Calculated properties

Task: estimate the PBE result for antiperovskite Ca3NSb.
Answer: cell volume per atom 23.1 Å^3/atom
As measured, Ca3NSb (Pm-3m) has a volume of 22.87 Å³/atom (diffraction).

Task: estimate the SevenNet-l3i5 (machine-learned potential) result for Hf4C3N (R-3m).
Answer: cell volume per atom 12.4 Å^3/atom